DFT results

* FeNi9Pt2 (Cmmm): SevenNet-0 (machine-learned potential) volume 12 Å³/atom
* Sb (antimony) (Pm-3m): revPBE mean Fermi velocity 15.44 10⁵ m/s
* cubic PbTiO3 (Pm-3m): revTPSS Poisson's ratio (Hill average) 0.270, longitudinal speed of sound in a polycrystal 6.314 km/s, transverse speed of sound in a polycrystal 3.546 km/s, elastic Debye temperature 510.1 K; vs expt.: PbTiO3 (tetragonal perovskite, P4mm): Poisson's ratio = 0.2; PbTiO3 (P4mm): Debye temperature = 337 K (polycrystal, calorimetric, specific heat)
* ordered Hf0.5Ti0.5Si (Cmmm): PET-OMAD-S (machine-learned potential) volume 16 Å³/atom
* ordered GeS0.25Se0.5Te0.25 (Pm): HSE06@PBE computed band gap 0.9 eV
* AlAs2Ga2P (I-4m2): PET-OMAD-S (machine-learned potential) energy of formation -0.4 eV/atom
* ZnSnO3 (zinc metastannate) (R32): PBE+D3 mean electron mass 0.17 m_e
* Co2Fe5Ni3 (P2/m), uniaxially strained by +2% along [010]: DFT (LDA) net moment 1.8 μB/atom